Simulation summary

ordered LiMg₀.₅Cd₀.₅ in Fm3̄m, (110) face, 11.8 Å thick film | PW91 | E_vac − EF 3.67 eV
InP, (110)-cut slab, ca. 8 Å thick, outermost phosphorus exchanged for arsenic | DFT (PBEsol) | calculated VBM–CBM gap 1.08 eV
Mg₂GeSiN₄ in Pc, C replacing N (CN) (site 2 of 4), 1 out of 16 | DFT (PBE) | substitution energy E_sub 3.49 eV
Li₆VCl₈ in Fm3̄m | DFT (PBEsol) (remark: doubtful: it includes the strain energy of another functional's geometry) | ΔEf -1.75 eV atom⁻¹
ordered Ge₀.₅Si₀.₅O₂ in C2/m, (100) face, 13.1 Å thick film | PBEsol+D3(BJ) (remark: doubtful: it includes the strain energy of another functional's geometry) | specific surface energy 2.24 J m⁻²
CuCrS₂ in R3m, neutral antisite Cu on the S sublattice (CuS) (4-fold site), 28 atoms per supercell, pure elements as reference | PET-OMat-S (machine-learned potential) | E_form 3.83 eV
alpha-quartz SiO2 in P3221 | PBE0@PBE | calculated Eg (direct) 8.759 eV [measured: SiO2 (P42/mnm): optical gap 8.75 eV (single crystal, 290 K, optical absorption threshold)]
Ge₅Si₂C₅ in Pm | PBE+D3(BJ) | electronic DOS in a window of about ±0.4 eV centered on the Fermi energy 0.062 states/eV per atom
Ta2VCo6Ni3 in R3m | WC | electronic DOS in a window of about ±0.4 eV centered on the Fermi energy 0.865 states/eV per atom | spin polarization near the Fermi level -11.38 % | largest on-site spin moment 0.272 μB
HfSn₃Ge₂Si₂O₁₆ in P1 | DFT (PBE) (remark: doubtful: it includes the strain energy of another functional's geometry) | ΔEf -1.83 eV atom⁻¹
ordered Zr₀.₅Ti₀.₅Si₂ in Amm2, neutral Zr-site vacancy (VZr), cell size N_atoms = 30 | DFT (r2SCAN) | average outward displacement of the defect's nearest neighbors -0.117 Å | max. displacement of host atoms 0.214 Å
RuCoSi2Sb2 in R3m, (11-20) surface, 8.3 Å film | DFT (PBEsol) | E_vac − EF 4.60 eV
CoPtNi in P2/m, (001) surface, 19.2 Å film | vdW-DF-cx (remark: doubtful: it includes the strain energy of another functional's geometry) | specific surface energy 2.16 J m⁻²
ZrGeO₄, (001)-cut slab, ca. 11 Å thick, outermost oxygen exchanged for selenium | DFT (PBEsol) | electron affinity 4.62 eV
PtCu₂ in P2₁/m, (001) face, 12.8 Å thick film | DFT (r2SCAN) | specific surface energy 1.38 J m⁻²
CdZn₅O₆ in R3, neutral Zn-site vacancy (VZn) (site 3 of 3), 24 atoms per supercell, pure elements as reference | PBEsol+D3(BJ) | E_form 6.10 eV
NiNb₂S₅ in Cmcm, 2D form, layer number N = 1 | DFT (PBEsol) (remark: doubtful) | electronic DOS in a window of about ±0.2 eV centered on the Fermi energy 0.210 states/eV per atom
CoAl in P213, neutral Al-on-Co antisite, 32-atom cell | DFT (PBE) (remark: doubtful: the average over energy may be far from the value at the Fermi level itself, and can even change the other way) | electronic DOS in a window of about ±0.4 eV centered on the Fermi energy 0.814 states/eV per atom
HfSeTe, Sb substituting for Se in a sheet, 25% Sb | DFT-LDA (remark: doubtful) | E_vac − EF 5.41 eV
MgZn₂O₃ in P31m, neutral O-site vacancy (VO) (next to 4 Zn), 36 atoms per supercell, pure elements as reference | revPBE (remark: doubtful: it includes the strain energy of another functional's geometry) | E_form 3.04 eV
ordered InSe₀.₅S₀.₅ in R3m, 2D form, thickness of 2 layers | r2SCAN+rVV10 (remark: doubtful) | electron affinity 4.68 eV
LaYO₃ in Cm, N replacing O (NO) (next to 1 La and 2 Y), 11.1% N-doped | DFT (PBE) | net spin magnetization integrated over the cell 1 μB | largest on-site spin moment 0.485 μB
ordered Sn₀.₅Si₀.₅O₂ in C222₁, Bi replacing Sn (BiSn), 1 out of 4 | PBEsol+D3(BJ) | calculated largest eigenvalue gap in the neighborhood of the Fermi level 1.867 eV | calculated electronic gap between occupied and empty levels 0.366 eV
ordered GaAs₀.₅Sb₀.₅ in P3m1, (112̄0) face, 8.4 Å thick film | DFT (PBE) | specific surface energy 0.36 J m⁻²
HfVSe₄ in P2/m, 2D form, layer number N = 1 | PBE+D3(BJ) | ΔEf -0.84 eV atom⁻¹
AlSb in I-4m2, neutral Sb vacancy, under +1.6% of biaxial strain in the (001) plane, 54-atom cell, Al-rich | DFT (PBEsol) (remark: doubtful) | E_form 3.25 eV
AlN, (110)-cut slab, ca. 11 Å thick, outermost aluminum exchanged for indium | revPBE | electron affinity 3.89 eV
YScInN₃ in Imm2, Hg replacing In (HgIn), 1-in-5 doping, with -1% equibiaxial strain parallel to (100) | r2SCAN+rVV10 | largest on-site spin moment 0.138 μB
ordered Ge₀.₇₅Si₀.₂₅ in R3m | HSE06@PBE | calculated VBM–CBM gap 0.99 eV
Cs₂O in R3̄m, (112̄0) face, 8.5 Å thick film | DFT (r2SCAN) | electron affinity 1.05 eV [measured: Cs2O (R-3m): electron affinity 0.6 eV (n-type)]
WC-type NbN, (112̄0) face, 7.3 Å thick film | DFT (PBEsol) | specific surface energy 3.21 J m⁻²
In₂Ga₃AlN₆ in P3m1, neutral antisite Al on the In sublattice (AlIn) (site 1 of 2), 36 atoms per supercell, pure elements as reference | DFT (PBE) | E_form -3.46 eV